DFT results

- C4H9Br2NO2 in P212121: r2SCAN + SOC r2SCAN gap with the coupling 4.56 eV
- CsAg(NO3)2 in #12: r2SCAN + SOC r2SCAN gap with the coupling 3.01 eV
- Na2CaV4O12 in #125: r2SCAN + SOC r2SCAN gap with the coupling 3.24 eV [experimental value: band gap = 2.92 eV (powder)]
- Sr4Sn4O11 in Pm: r2SCAN + SOC r2SCAN gap with the coupling 0.30 eV
- RbLiGeF6 in #149: r2SCAN + SOC r2SCAN gap with the coupling 7.28 eV
- BaAsSe2F in P-1: r2SCAN + SOC r2SCAN gap with the coupling 1.58 eV
- Ba2CeBe2As4 in #12: r2SCAN + SOC r2SCAN gap with the coupling 0.61 eV
- YCuSnTe3 in P21/m: r2SCAN + SOC r2SCAN gap with the coupling 0.64 eV
- C5H11N3S in P21/c: r2SCAN + SOC r2SCAN gap with the coupling 3.17 eV
- C10H13NO3 in #2: r2SCAN + SOC r2SCAN gap with the coupling 2.69 eV
- ZnSiAsP in #24: r2SCAN + SOC r2SCAN gap with the coupling 1.37 eV
- LaAcBiN in #129: r2SCAN + SOC r2SCAN gap with the coupling 0.00 eV
- HgC10N2H8Br2 in Cmmm: r2SCAN + SOC r2SCAN gap with the coupling 1.80 eV
- C8H8Br2O6 in #14: r2SCAN + SOC r2SCAN gap with the coupling 2.91 eV
- BaAs2O6 in #162: r2SCAN + SOC r2SCAN gap with the coupling 4.31 eV
- RhBrCl2 in #12: r2SCAN + SOC r2SCAN gap with the coupling 1.53 eV
- Ba3(BO3)2 in #58: r2SCAN + SOC r2SCAN gap with the coupling 3.67 eV
- InBr in Cmcm: r2SCAN + SOC r2SCAN gap with the coupling 1.01 eV [experimental value: band gap = 2.13 eV (an indirect exciton gap, at 2 K, by wavelength-modulated absorption, on a single crystal)]
- Pt2SeS3 in #12: r2SCAN + SOC r2SCAN gap with the coupling 0.97 eV
- Ca3USc2P6 in #12: r2SCAN + SOC r2SCAN gap with the coupling 0.68 eV
- Ba4As2S in Fd-3m: r2SCAN + SOC r2SCAN gap with the coupling 1.11 eV
- (H3O)Cl in R3m: r2SCAN + SOC r2SCAN gap with the coupling 5.99 eV
- TlBO2 in #76: r2SCAN + SOC r2SCAN gap with the coupling 3.05 eV
- CsSb2Br7 in #2: r2SCAN + SOC r2SCAN gap with the coupling 2.86 eV